First-principles data

Compound & Symmetry & Case & Theory & Remark & Result & expt. \\
\hline
SnSe2 & I-42d & -4.5% uniaxial strain along [110] & DFT (PBEsol) & doubtful: it relaxed to a cell whose proportions differ from the given one's by over 8% & theoretical energy band gap 0.89 eV & unstrained SnSe2 (phase not stated): band gap 1.0 eV (single crystal, indirect) \\
monoclinic MgLiCsO$_2$ & C2/m & - & BEEF-vdW & - & average volume per atom 16.2 Å^3/atom & - \\
cubic Ni$_3$Mo & Pm$\bar{3}$n & - & DFT (PBEsol) & - & VRH shear modulus G 41.96 GPa; VRH Young's modulus 119.3 GPa; C$_{11}$ 474.3 GPa; C$_{12}$ 141.8 GPa; C$_{44}$ 7.86 GPa; Hill-averaged Poisson ratio 0.421 & - \\
Mg3Zn2HgS6 & P3m1 & - & optB86b-vdW & doubtful: it includes the strain energy of another functional's geometry & E$_f$ -1.10 eV/atom & - \\
Rb$_{2}$KAt$_{3}$ & No. 164 & - & PET-MAD-S 1.6 (machine-learned potential) & - & C$_{44}$ 6.81 GPa; Hill-averaged Poisson ratio 0.377; v$_L$ (polycrystal) 1.691 km s⁻¹; isotropic aggregate V$_S$ 0.752 km s⁻¹; Debye temperature derived from elastic moduli 66.50 K & - \\
CsLiPtF6 & P312 & on the lattice of RbLiPtF6 & DFT (PBEsol) & - & theoretical smallest direct gap 2.790 eV & - \\
tetragonal Ag$_2$MgBa$_3$ & P4/mmm & - & HISS & - & average volume per atom 38.0 Å^3/atom & - \\
cubic AlAg$_3$ & Pm$\bar{3}$m & on the lattice of Ag3In & SCAN & - & density of states N(E) averaged over approximately E$_F$ ± 0.2 eV 0.306 states/eV per atom; Fermi velocity averaged over the Fermi surface 11.82 10⁵ m/s & - \\
3R-niobium diselenide & - & - & optB88-vdW & - & lowest optical phonon frequency at Γ (imaginary shown as negative) 124.6 cm-1 & - \\
tetragonal In$_6$Ir & P4/mmm & +3% biaxial strain in the (110) plane & DFT (r2SCAN) & without LO-TO splitting & highest-frequency Γ mode without LO–TO splitting 160 cm-1 & - \\
tetragonal CuRh$_2$Ti & P4/mmm & - & PET-OMat-S (machine-learned potential) & - & VRH shear modulus G 74.59 GPa; VRH Young's modulus 198.0 GPa; C$_{11}$ 261.6 GPa; C$_{12}$ 132.8 GPa; C$_{13}$ 175.2 GPa; C$_{33}$ 231.2 GPa & - \\
trigonal Sn$_6$STe$_5$ & P$\bar{3}$m1 & -4.5% biaxial strain in the (10-10) plane & N12 & - & average volume per atom 28.7 Å^3/atom & - \\
triclinic ordered Sn$_{0.625}$Ge$_{0.375}$ & P1 & - & DFT (PBEsol) & - & density of states N(E) averaged over approximately E$_F$ ± 0.2 eV 0.280 states/eV per atom & - \\
cubic AlNbO$_4$ (aluminium niobate) & F$\bar{4}$3m & - & AM05 & - & electron effective mass m* 2.34 m₀ & - \\
monoclinic In$_2$Sc$_2$LaN$_5$ & C2/m & - & DFT (PBEsol) & - & E$_f$ -1.00 eV/atom & - \\
AlB2-type VB2 & P6/mmm & - & DFT (PBEsol) & - & ρ × λ parallel to the c axis 6.294 10⁻¹⁶ Ω m² & - \\
In2BPSb2 & I-4m2 & - & PET-OMAD-S (machine-learned potential) & - & E$_f$ 0.18 eV/atom & - \\
monoclinic VP$_2$ (vanadium diphosphide) & C2/m & - & DFT (LDA) & - & average volume per atom 13.0 Å^3/atom & - \\
cubic AlY$_2$Mg & Fm$\bar{3}$m & - & DFT (r2SCAN) & - & density of states N(E) averaged over approximately E$_F$ ± 0.2 eV 0.531 states/eV per atom; Fermi velocity averaged over the Fermi surface 4.023 10⁵ m/s; intraband plasma frequency ω$_p$ (isotropic average) 3.058 eV; orientation-averaged ρλ product 21.74 10⁻¹⁶ Ω m² & - \\
MoS2 & R-3m & - & vdW-DF & without LO-TO splitting & highest-frequency Γ mode without LO–TO splitting 368 cm-1 & MoS2 (P63/mmc): highest zone-centre phonon 470 cm⁻¹ (300 K, infrared reflectivity) \\
tetragonal ordered GaP$_{0.8}$As$_{0.2}$ & I$\bar{4}$ & - & DFT (r2SCAN) & - & density 4.388 g/cm³; mean nearest-neighbour distance 2.369 Å; a 8.685 Å; unit-cell edge length c 5.493 Å; mean distance between the gallium site and the 4 closest atoms 2.379 Å & - \\
stannite-type CCdTS & - & +1.2% uniaxial strain along [001] & PET-OMAD-S (machine-learned potential) & - & average volume per atom 20.7 Å^3/atom & - \\
tetragonal HfGeO$_4$ (hafnium germanate) & I$\bar{4}$m2 & - & DD-PBE0 & - & theoretical smallest direct gap 5.995 eV & - \\
La5AgS8 & I-4 & - & B1WC & - & theoretical energy band gap 2.50 eV & - \\
Pb4STe3 & C2/m & - & DFT (PBEsol) & - & average volume per atom 31.3 Å^3/atom & - \\
orthorhombic ordered Mg$_{0.4}$Cd$_{0.4}$Zn$_{0.2}$S & Imm2 & - & DFT (PBEsol) & - & lowest optical phonon frequency at Γ (imaginary shown as negative) 42.94 cm-1; mean electronic dielectric constant ε$_∞$ 5.277; average κ$_L$ at 300 K 8.420 W/mK; average lattice thermal conductivity of the isotopically pure crystal at 300 K 8.655 W/mK; directionally averaged long-wavelength refractive index 2.297 & - \\
orthorhombic ordered Rb$_{0.75}$K$_{0.25}$H & Cmmm & - & AFQMC & - & cohesive energy 1.849 eV/atom & - \\
BaSrPdAg & Amm2 & -2% biaxial strain in the (001) plane & DFT (r2SCAN) & - & lowest optical phonon frequency at Γ (imaginary shown as negative) 63.44 cm-1 & - \\
TiGeO4 & I41/a & - & SevenNet-0 (machine-learned potential) & without LO-TO splitting & highest-frequency Γ mode without LO–TO splitting 738 cm-1 & - \\
monoclinic AgY$_2$NaSe$_4$ & P2/m & -3% uniaxial strain along [010], other dimensions held & hybrid DFT (HSE06) & - & mean nearest-neighbour distance 2.856 Å; shortest bond length from Se to its first coordination sphere 2.828 Å; longest Se–neighbour distance in the first coordination sphere 2.998 Å & - \\
zinc-blende cadmium selenide & - & - & bond-order (force field) & - & average volume per atom 27.6 Å^3/atom & CdSe (P63mc): volume 28.05 Å³/atom (diffraction) \\
rhombohedral ordered Hg$_{0.6}$Zn$_{0.4}$S$_{0.8}$Te$_{0.2}$ & R3m & - & Stillinger-Weber (force field) & - & C$_{44}$ 22.71 GPa; Hill-averaged Poisson ratio 0.346; v$_L$ (polycrystal) 4.192 km s⁻¹; isotropic aggregate V$_S$ 2.035 km s⁻¹; Debye temperature derived from elastic moduli 234.2 K & - \\